LaRh2TiZn (I-4m2)
functional: PBEsol
bulk modulus: 123 GPa

GeO2 (Ima2)
functional: r2SCAN
lowest ω_opt(Γ) (< 0 if imaginary): 79.03 1/cm
orientationally averaged electronic relative permittivity εr,∞: 2.303
zero-frequency electronic refractive index (directional average): 1.518
experimental value: GeO2 (P42/mnm): electronic permittivity 4.4 (along c); GeO2 (quartz, P3121): refractive index 1.735

Cu2GeTe3 (Imm2), -0.75% uniaxial strain along [001]
functional: HSE06
electronic density of states near the Fermi level (within about 0.2 eV): 0.065 states/eV per atom

CoFe2Ge (C2/m)
functional: PBEsol
remark: doubtful: it relaxed to a cell whose proportions differ from the given one's by over 8%
magnetization M: 1.27 μ_B/atom
experimental value: CoFe2Ge (F-43m): saturation moment per atom 1.25 μB (polycrystal, 5 K, SQUID magnetometry at 5 T)